DFT results

Crystal  Space group  System  observed  Theory  Remark  Result
B₃C₂N₃  Imm2  -  -  r²SCANh  -  computed direct gap E_g^dir 2.40 eV; density ρ 2.19 g/cm3
Ta2NiBe2  P4/mbm  -  -  DFT (LDA)  -  average volume per atom 11.9 Å³ per atom
Dy₂CI₂  P-3m1  -  -  DFT-PBE  4f moments left out  magnetization M 0.00 Bohr magnetons per atom
Ba2TiO4  P21/c  (010) surface  -  DFT (r2SCAN)  -  ionization potential 4.56 eV
Zn3MnS4  Pmc21  -  -  DFT (r2SCAN)  -  formation enthalpy -1.01 eV/atom
SnAu₂BaS₄  I222  -  -  hybrid DFT (HSE06)  -  average volume per atom 27.2 Å³ per atom
FeBiPbS₄  Imm2  -  -  DFT (r2SCAN)  -  largest site-resolved magnetic moment 3.47 μB; magnetization 0.00 T; FM stabilisation energy against the most favourable competing order -392 meV per magnetic atom
AuPd₂CsSe₄  Cmmm  -  -  HSEsol  -  magnetization M 0.00 Bohr magnetons per atom
SnNiGd  F-43m  -  -  DFT (r2SCAN)  -  magnetization M 2.60 Bohr magnetons per atom
AuBrF  Ibam  -  -  rev-vdW-DF2  -  average volume per atom 22.3 Å³ per atom
Al(OH)F2  Cc  -  -  DFT (r2SCAN)  -  computed VBM–CBM gap 6.74 eV
AgTlCs₂F₆  R-3m  -  -  DFT (r2SCAN)  -  average volume per atom 20.3 Å³ per atom
FeMnF₄  I4₁md  -  -  r²SCAN+U+rVV10  -  largest altermagnetic splitting between spin-up and spin-down bands 0.32 eV; average altermagnetic spin splitting 0.067 eV; energy gain of the most stable altermagnetic configuration over the lowest non-altermagnetic one 7.6 meV per magnetic atom
CuBiS₂  Pnma  -  -  r²SCAN+rVV10  -  magnetization M 0.00 Bohr magnetons per atom
Pd₂ErSi  Pnma  -  -  DFT (r2SCAN)  -  formation enthalpy -1.02 eV/atom
MnLiRbO₂  P-4m2  -  -  DFT (r2SCAN)  -  average volume per atom 16.2 Å³ per atom
MoVMg₂O₆  R3  -  -  DFT (r2SCAN)  -  largest site-resolved magnetic moment 1.20 μB; magnetization 0.00 T; FM stabilisation energy against the most favourable competing order -5.2 meV per magnetic atom
AlPtHfLi  F-43m  -  -  DFT (r2SCAN)  -  magnetization M 0.00 Bohr magnetons per atom
Ta₃HfHoC₅  Cm  -  -  DFT-PBE  -  compression modulus 261 GPa
zinc-blende strontia  F-43m  -  SrO (NaCl type, Fm-3m): formation enthalpy = -592 kJ/mol (298 K)  DFT-PBE  -  formation enthalpy -2.58 eV/atom
dicesium disulfide (Cs₂S₂)  Immm  -  volume = 43.97 Å³/atom (diffraction)  r²SCAN+rVV10  -  average volume per atom 41.5 Å³ per atom
LiKSiF₆  F-43m  -  -  DFT-PBE  -  magnetization M 0.00 Bohr magnetons per atom
TaRb₂Br₆  I4/mmm  -  -  r²SCAN+rVV10  -  density ρ 4.78 g/cm3; energy above the convex hull of competing phases -16 meV atom⁻¹; atomization energy per atom 3.61 eV/atom
Be₄KP₃  P4/mmm  -  -  r²SCAN+rVV10  -  computed VBM–CBM gap 1.00 eV
Rb2La2ZnTe5  C2/m  -  -  r²SCAN+rVV10  -  average volume per atom 38.6 Å³ per atom
Li4CuAlSe4  P-1  -  -  r²SCAN+rVV10  -  density ρ 3.90 g/cm3; energy above the convex hull of competing phases 21 meV atom⁻¹; atomization energy per atom 3.66 eV/atom
Ir₂ThB₂  Fddd  -  -  DFT (r2SCAN)  -  average volume per atom 15.1 Å³ per atom
mercury(II) oxide (HgO)  I4/m  -  -  hybrid DFT (HSE06)  -  computed direct gap E_g^dir 2.93 eV
Ir₆MoU  P4/mmm  -  -  DFT (r2SCAN)  -  magnetization M 0.15 Bohr magnetons per atom
Sn₂Ni₂Lu₁₂Si  I4/mmm  spin-unpolarized  -  DFT (r2SCAN)  -  density ρ 9.84 g/cm3; atomization energy per atom 4.68 eV/atom; N(E_F) 0.393 per eV per atom
CoBiO₄  I4₁md  -  -  r²SCAN+U  -  largest altermagnetic splitting between spin-up and spin-down bands 0.40 eV; average altermagnetic spin splitting 0.069 eV; energy gain of the most stable altermagnetic configuration over the lowest non-altermagnetic one 24.3 meV per magnetic atom
HSiBO₃  R3  -  -  DFT (r2SCAN)  -  formation enthalpy -2.15 eV/atom